Simulation summary

ZrTi3Se8 (#115), under biaxial strain of +2% in the (100) plane | PBEsol | volume: 23.2 Å³ per atom
Mg2PbZrO6 (#225) | r2SCAN | volume: 14.0 Å³ per atom
Rb2MnSe2 (Ibam), -1.2% biaxial strain in the (100) plane | AM05 | magnetic moment: 1.00 μB per atom
CdIn2SnO6 (#187) | MACE-MPA-0 (machine-learned potential) | volume: 14.4 Å³ per atom
Cu2S (Cmcm) | r²SCAN+rVV10 | volume: 15.8 Å³ per atom; vs experiment: Cu2S (P43212): volume = 15.02 Å³/atom (diffraction)
wurtzite HgTe, at the lattice parameters of CdTe | PET-OMAD-S (machine-learned potential) | shear modulus (Hill average): 10.36 GPa | Young's modulus (Hill average): 28.68 GPa | elastic constant C11: 55.85 GPa | elastic constant C12: 38.97 GPa | elastic constant C13: 28.69 GPa | elastic constant C33: 67.25 GPa; vs experiment: unstrained HgTe (F-43m): shear modulus = 14.7 GPa, Young's modulus = 39.4 GPa (290 K, Hill average from single-crystal stiffnesses)
SnSi3 (#160), -3% strain applied along the [0001] axis | SCAN | volume: 23.0 Å³ per atom
rock-salt ScN (#225), under biaxial strain of -1.5% in the (001) plane | LDA (remark: without LO-TO splitting) | highest zone-center phonon: 366 cm⁻¹; vs experiment: ScN (Fm-3m): highest zone-centre phonon = 340.7 cm⁻¹ (film, spectroscopic ellipsometry)
TaW5N6 (#6), under biaxial strain of +1.6% in the (001) plane | PET-OMat-S (machine-learned potential) | energy relative to the unstrained cell: 8.195 meV/atom | mean in-plane stress, positive in tension: 7.536 GPa
ScInN2 (#12) | LDA | lattice constant a: 10.62 Å | lattice constant b: 3.211 Å | lattice constant c: 5.525 Å | density: 6.708 g/cm³ | mean distance to the nearest neighbour: 2.236 Å | β of the conventional cell: 99.17 °
WMoS2Se2 (#187), +2% strain applied along the [1-100] axis | PET-OMat-S+D3(BJ) (machine-learned potential) | volume: 18.9 Å³ per atom
Na2PtO3 (#70) | WC | hole mass (harmonic mean over directions): 1.895 m_e